Simulation summary

1. Co4Ni3Al [P2/m]: PBEsol cell volume per atom 11 Å³ per atom
2. iron disilicide (FeSi2) [Cmce], biaxially strained by -3% in the (010) plane: HSE06 cell volume per atom 12 Å³ per atom; vs measured: unstrained FeSi2 (Cmce): volume = 12.54 Å³/atom (diffraction)